Computed values

When antiperovskite Ba3SnO (space group Pm-3m) (-1.5% isotropic strain within the (001) plane) is calculated with PET-MAD-S 1.6 (machine-learned potential), the volume is 31.8 Å³/atom. In the lab, unstrained Ba3SnO (Pm-3m) shows a volume of 32.34 Å³/atom (diffraction).

We ran SCAN+rVV10 on Pb3GeO (space group Pm-3m) and found that its volume is 24.1 Å³/atom.

When Lu2SiSe (space group R-3m) is calculated with hybrid DFT (HSE06), the volume is 23.4 Å³/atom.

We ran SevenNet-l3i5 (machine-learned potential) on Al4GeO4 (space group Cmc2_1) and found that its volume is 16.1 Å³/atom.

We ran MACE-MPA-0 (machine-learned potential) on MoPd8 (space group I4/mmm) (+1.5% isotropic strain within the (001) plane) and found that its volume is 15.5 Å³/atom.

We ran DFT (LDA) on moncheite (platinum ditelluride) (-2% isotropic strain within the (0001) plane) (remark: doubtful: it relaxed to a cell whose proportions differ from the given one's by over 8%) and found that its volume is 23.5 Å³/atom. Experimentally, unstrained PtTe2 (P-3m1) has a volume of 24.43 Å³/atom (diffraction).

When Ta7Mo (space group C2/m) is calculated with PET-OMat-S (machine-learned potential), the volume is 17.9 Å³/atom.

When Al4PAsSb2 (space group Cm) (+3% uniaxial strain parallel to [001]) is calculated with MACE-MPA-0 (machine-learned potential), the volume is 25.8 Å³/atom.

We ran DFT (r2SCAN) on CdZn2STe2 (space group C222) (-1% isotropic strain within the (001) plane) and found that its volume is 24.4 Å³/atom.

When α-mercuric sulfide (at 2 gigapascals) is calculated with rev-vdW-DF2, the volume is 22.6 Å³/atom. Experimentally, HgS (P3221) at ambient pressure has a volume of 23.55 Å³/atom (diffraction).

We ran HSE06+D3(BJ) on Ti2PtSe6 (space group C2/m) (at 1.5 gigapascals) and found that its volume is 20.2 Å³/atom.

We ran r2SCAN+D3(BJ) on 4Hb-tantalum(IV) sulfide and found that its volume is 19.2 Å³/atom. In experiments on TaS2 (Fmm2), the volume is 35.06 Å³/atom (diffraction).

When Mg3Nb6O11 (space group P-3m1) is calculated with hybrid DFT (HSE06), the volume is 11.7 Å³/atom. In the lab, it shows a volume of 11.80 Å³/atom (diffraction).

We ran PET-OMat-S (machine-learned potential) on K2SnHfSe4 (space group Cmmm) (P2/m ordered phase, 62% dissimilar pairs) and found that its volume is 29.1 Å³/atom.

When Ga4AlAs2Sb3 (space group Imm2) (-1% biaxial strain in the (100) plane) is calculated with hybrid DFT (HSE06), the volume is 26.0 Å³/atom.

We ran DFT (PBEsol) on Ni2SnSb (space group P-6m2) (+1.5% isotropic strain within the (11-20) plane) and found that its volume is 17.0 Å³/atom.